crystal; space group; case; theory; remark; result; experiment
CdPtCl6; R-3; -; PBE; doubtful; hole effective mass mh* harmonically averaged over directions 1.916 mₑ; -
VO₂ (vanadium dioxide); I4/m, no. 87; spin polarisation off; PBE; -; theoretical band gap 0.00 eV; VO2 (monoclinic): band gap 0.7 eV (semiconducting phase below 68 C)
ordered AlP₀.₇₅Sb₀.₂₅; Cm, no. 8; -; HSE06@PBE; -; theoretical Eg^dir 1.386 eV; -
ordered Ge₀.₅Si₂.₅N₄; Pm, no. 6; +1.5% isotropic strain within the (001) plane; GFN1-xTB (tight binding); -; "hole effective mass mh* harmonically averaged over directions 1.834 mₑ; strain energy 5.168 meV per atom; average of the two in-plane principal stresses (tension taken as positive) 4.687 GPa"; -
CdSn₂ZnO₄; P4mm, no. 99; P = 3 GPa; LDA; -; volume per atom 14.2 A^3/atom; -
ordered W₀.₅Mo₀.₅; R3̄m, no. 166; -; PET-OMat-S (machine-learned potential); -; energy per atom referenced to the P21/m structure 398.1 meV per atom; -
ordered Hg₀.₅Zn₀.₅Se; R3m, no. 160; -; MACE-MPA-0+D3(BJ) (machine-learned potential); -; volume per atom 26.0 A^3/atom; -
NbPBr; P-6m2; -1.5% biaxial strain in the (0001) plane, other dimensions held; PBE+D3(BJ); -; "mean density of states in a window of roughly ±0.4 eV centred on EF 0.639 states/eV per atom; strain energy 5.451 meV per atom; average of the two in-plane principal stresses (tension taken as positive) -2.908 GPa"; -
NiAs-type NiTe; P63/mmc; -; PBEsol; -; volume per atom 17.7 A^3/atom; volume 18.45 Å³/atom (diffraction)
RuCo₃NiSi₁₀; Cm, no. 8; -; PET-OMat-S (machine-learned potential); without LO-TO splitting; highest optical phonon frequency at Γ 403 cm^-1; -
PbGeF₂I₂; R3̄m, no. 166; -; LDA; -; volume per atom 23.6 A^3/atom; -
InN (indium(III) nitride); P6₃/mmc, no. 194; -; r²SCAN+rVV10; -; total energy per atom referenced to the wurtzite (B4) structure 326.9 meV per atom; -
PbGe₅C₂; P3m1, no. 156; P = 4 GPa; PBEsol; doubtful: the k-mesh, or the interpolation on it, may be too coarse; mean density of states in a window of roughly ±0.2 eV centred on EF 0.232 states/eV per atom; -
Cs₄BiTaH₁₂; P3̄m1, no. 164; -; PET-MAD-S 1.6+D3(BJ) (machine-learned potential); -; formation enthalpy 0.09 eV atom⁻¹; -
Pt₂Si (diplatinum silicide); Fm3̄m, no. 225; -; r2SCAN; -; B0 230 GPa; -
CdMnS₂; P3m1, no. 156; -; PBEsol; not the ground state; "density 4.188 g/cm3; mean nearest-neighbor separation 2.419 Å; lattice parameter a 4.031 Å; c-axis lattice parameter 6.524 Å; mean bond length between the Mn site and its 4 nearest neighbours 2.412 Å"; -
BaZn₂; Imma, no. 74; -1% isotropic strain within the (001) plane; PBE; -; longest Ba bond length in the first coordination shell 4.512 Å; -
AlTaO₄ (aluminium tantalate); Cmmm, no. 65; -; LDA; without LO-TO splitting; highest optical phonon frequency at Γ 859 cm^-1; -
Li3Os3PdO8; R-3m; -; SCAN; -; "mean density of states in a window of roughly ±0.4 eV centred on EF 0.277 states/eV per atom; degree of spin polarisation around EF -90.33 %; largest on-site spin moment 1.112 μ_B"; -
Hf2Fe4SnC; P4/mmm; -; PET-OMat-S (machine-learned potential); -; formation enthalpy 0.37 eV atom⁻¹; -
TiMoIr₃Co₃; P4̄m2, no. 115; +2% isotropic strain within the (001) plane; PBEsol; -; "lattice parameter a 3.787 Å; c-axis lattice parameter 7.269 Å; density 14.29 g/cm3; mean nearest-neighbor separation 2.599 Å; minimum first-shell distance around Ir 2.584 Å; longest Ir bond length in the first coordination shell 2.679 Å"; -
TiSiO₄ (titanium orthosilicate); C2/m, no. 12; uniaxially strained by -1.5% along [010]; SCAN; -; theoretical band gap 3.01 eV; -
Cr₃Mn₃Zn₂C₂; P4̄m2, no. 115; -; revPBE; -; "mean density of states in a window of roughly ±0.2 eV centred on EF 0.818 states/eV per atom; degree of spin polarisation around EF -0.57 %; largest on-site spin moment 2.465 μ_B"; -
ordered CdSe₀.₇₅Te₀.₂₅; P3m1, no. 156; -2.4% isotropic strain within the (0001) plane; LDA; -; volume per atom 28.1 A^3/atom; -